Calculated properties

compound; space group; functional; volume [Å³/atom]; lab value
tetragonal WMo2Tc3Al; No. 123; DFT-r2SCAN; 14.9; -
hexagonal ZnAl3ZrN5; No. 186; DFT-r2SCAN; 11.2; -
MgAg3; P63/mmc; DFT-r2SCAN; 17.4; MgAg3 (Pm-3m): volume 17.34 Å³/atom (diffraction)
monoclinic Sc4TiTaMo4C10; No. 10; DFT-r2SCAN; 11.0; -
orthorhombic BeTiBO4; No. 41; r2SCAN+U; 9.0; -
rhombohedral RbPbNb3MoO12; No. 160; DFT-r2SCAN; 14.1; -
La3CuAs2Te2; Fdd2; DFT-r2SCAN; 27.5; -
monoclinic Ca7Nb8O24; No. 6; DFT-r2SCAN; 12.4; -
orthorhombic ZnTh6S4; No. 63; DFT-r2SCAN; 25.6; -
monoclinic MgZnBr4; No. 10; DFT-r2SCAN; 27.2; -
tetragonal ZnIn2SnAs4; No. 82; rev-vdW-DF2; 27.3; -
Ta2CP; P63/mmc; DFT-r2SCAN; 13.5; -
orthorhombic BaMg2BiSb; No. 62; DFT-r2SCAN; 32.6; -
monoclinic Se5S; No. 15; r2SCAN+rVV10; 27.7; -
Cs5Tl3Ni8Cr12O48; R3; r2SCAN+U; 14.7; -
Cu2In3Al; P-4m2; DFT-r2SCAN; 19.5; -